Computed values

r2SCAN gives Zr3Ge3N8 (R3) (on the lattice of Zr3Si3N8) a theoretical direct gap E_g,dir of 2.867 eV.

r²SCAN+rVV10 gives rhombohedral Bi2Te3 (R-3m) a volume of 35.1 A^3/atom. Experimentally, it has a volume of 33.95 Å³/atom (diffraction).

GFN1-xTB (tight binding) gives Mo4Se5S3 (Cm) (-1% uniaxial strain along [010]) a theoretical direct gap E_g,dir of 1.319 eV.

PBEsol predicts that alpha-cristobalite SiO2 (P41212) has a frequency of the lowest Γ-point optical mode (negative values denote imaginary frequencies) of 45.37 cm⁻¹ and a mean electronic dielectric constant ε_∞ of 2.254. Experiment gives it an electronic permittivity of 2.2 (along c).

PBE predicts that monoclinic Ba4InNbO8 (C2/m) (remark: doubtful) has an electron band mass of 2.21 m_e.

PBEsol predicts that monoclinic ordered Sc0.5Al0.5N (C2/m) has a formation energy from the elements of -1.65 eV/atom.

PBE predicts that NbOS (Cmmm) (at 8 GPa) has a unit-cell parameter a of 6.670 Å, a lattice parameter b of 8.488 Å, a c of 3.166 Å, a D_calc of 5.224 g/cm^3, an average nearest-neighbor distance ⟨d_NN⟩ of 2.163 Å and an average distance from the Nb site to the atoms in its nearest-neighbour shell of 2.041 Å.

SevenNet-l3i5+D3(BJ) (machine-learned potential) gives stannite-type Ag2ZnSnS4 (remark: without LO-TO splitting) a highest phonon wavenumber at q = 0 (without LO–TO splitting) of 324 cm⁻¹.

PBEsol gives tetragonal LaNbSe4 (P-4m2) (P = 4.5 GPa) a unit-cell parameter a of 4.523 Å, a c of 6.932 Å, a D_calc of 6.415 g/cm^3, an average nearest-neighbor distance ⟨d_NN⟩ of 2.716 Å, a smallest first-neighbour distance of selenium of 2.584 Å and a longest center-to-vertex distance in the Se coordination polyhedron of 3.234 Å.

PBE gives wurtzite CdSe (P63mc) (+1.5% uniaxial strain along [11-20]) a frequency of the lowest Γ-point optical mode (negative values denote imaginary frequencies) of 30.87 cm⁻¹.

PBE+D3(BJ) gives trigonal VHfSSe3 (P3m1) (magnetic moments reversed on every other (10-10) plane) (remark: doubtful) a maximum atom-resolved spin moment of 0.070 Bohr magnetons.

PET-OMat-S (machine-learned potential) gives rhombohedral ordered Ge1.5Si1.5N4 (R3) a volume of 10.7 A^3/atom.

PBEsol predicts that triclinic YSc2InN4 (P1) has a D_calc of 5.877 g/cm^3, an average nearest-neighbor distance ⟨d_NN⟩ of 2.251 Å, a unit-cell parameter a of 5.670 Å, a lattice parameter b of 6.519 Å, a c of 6.542 Å and an average distance from the In site to the atoms in its nearest-neighbour shell of 2.316 Å.

vdW-DF-C09 gives GeSiO4 (Cmmm) (+1% uniaxial strain along [100]) a theoretical direct gap E_g,dir of 2.429 eV.

PBE gives marcasite-type OsP2 (Pnnm) (+1.6% uniaxial strain along [010]) a strain-induced change in total energy of 5.758 meV atom⁻¹ and a uniaxial tensile stress (negative in compression) of 7.662 GPa.

PBEsol predicts that tetragonal HfZr2SiO8 (I-42m) has a D_calc of 6.793 g/cm^3, an average nearest-neighbor distance ⟨d_NN⟩ of 1.887 Å, a unit-cell parameter a of 4.941 Å, a c of 10.35 Å and a Si-site bond length averaged over the 4 nearest neighbours of 1.674 Å.

PBEsol gives tetragonal ordered GaP0.5As0.5 (P-4m2) (in the Al2PAs lattice) an average nearest-neighbor distance ⟨d_NN⟩ of 2.406 Å and a Ga-site bond length averaged over the 4 nearest neighbours of 2.414 Å.

PBEsol predicts that Cd2ZnSeTe2 (P3m1) (+1.5% biaxial strain in the (0001) plane, other dimensions held) has a theoretical VBM–CBM gap of 0.34 eV.

PET-OMAD-S (machine-learned potential) predicts that Ta3WC4 (Pmmm) has a formation energy from the elements of -0.46 eV/atom.

PET-MAD-S 1.6 (machine-learned potential) predicts that orthorhombic Mo2C (under uniaxial strain of -1.5% in the [100] direction) has a volume of 12.4 A^3/atom.

PBEsol predicts that orthorhombic TiNiAl2 (Pmn2_1) has a theoretical VBM–CBM gap of 0.00 eV.

LDA predicts that tetragonal InBi (P4/nmm) has a volume of 29.1 A^3/atom. As measured, it has a volume of 29.88 Å³/atom (diffraction).

PBEsol predicts that rhombohedral YSc2In2N5 (R3m) (biaxial ε_∥ = -1%, (0001) plane) has a strain-induced change in total energy of 3.462 meV atom⁻¹ and a ⟨σ_∥⟩ (tension positive) of -4.358 GPa.

PBEsol predicts that a sheet of ordered WS1.5Se0.5 (remark: doubtful) has an electron affinity of 3.92 eV.

PBEsol predicts that hexagonal RhCu (P-6m2) has a formation energy from the elements of 0.11 eV/atom.

PBEsol gives Mg3S2Se (P3m1) a D_calc of 2.524 g/cm^3, an average nearest-neighbor distance ⟨d_NN⟩ of 2.465 Å, a unit-cell parameter a of 4.065 Å, a c of 19.86 Å and a Mg-site bond length averaged over the 4 nearest neighbours of 2.488 Å.

PBEsol gives orthorhombic SnSi2O6 (C222) a longest center-to-vertex distance in the Si coordination polyhedron of 1.624 Å.

LDA gives monoclinic KCr3O8 (C2/m) (under uniaxial strain of -1% in the [001] direction) a maximum atom-resolved spin moment of 1.704 Bohr magnetons.

PBE0@PBE predicts that a sheet of ordered In0.5Ga0.5S (uniaxial strain of +0.5% parallel to the shortest primitive vector) has a theoretical VBM–CBM gap of 3.34 eV.

r2SCAN predicts that PtTl4 (Im-3m) (at 2 GPa) has a volume of 27.9 A^3/atom.

LDA predicts that MgZnO2 (R3m) (-1.2% biaxial strain in the (0001) plane) has a volume of 11.4 A^3/atom.

r²SCAN+SOC predicts that SrTaNO2 (Pmc21) has a transverse acoustic velocity v_T in polycrystalline form of 3.497 km/s and a Debye temperature (elastic) of 489.1 K.